Calculated properties

## PdPt5 (C2/m), at 2.5 GPa
DFT (PBEsol) results
atomic volume: 14.8 A^3/atom

## trigonal TiZr2S4Se2 (P3m1, #156), +2% uniaxial deformation along [11-20]
HSE06+D3 results
atomic volume: 23.2 A^3/atom

## Ta5Ga6 (Cmmm)
PET-OMat-S (machine-learned potential) results
atomic volume: 16.6 A^3/atom

## ScPdGa (Pnma)
SCAN+rVV10 results
atomic volume: 16.9 A^3/atom

## Ni3Mg2Si Laves phase, -1% uniaxial deformation along [0001]
TM results
atomic volume: 12.7 A^3/atom

## tetragonal Al4IrRh3 (P4/mmm, #123), ε_biax = -1% in the (110) plane
hybrid DFT (HSE06) results
atomic volume: 13.0 A^3/atom

## monoclinic Au6PdTi (C2/m, #12), -1% uniaxial deformation along [100]
DFT (r2SCAN) results
atomic volume: 16.9 A^3/atom

## orthorhombic MnB4 (Pnnm, #58), ε_biax = +1% in the (100) plane
DFT (PBEsol) results
atomic volume: 7.2 A^3/atom
observed: unstrained MnB4 (C2/m): volume 7.33 Å³/atom (diffraction)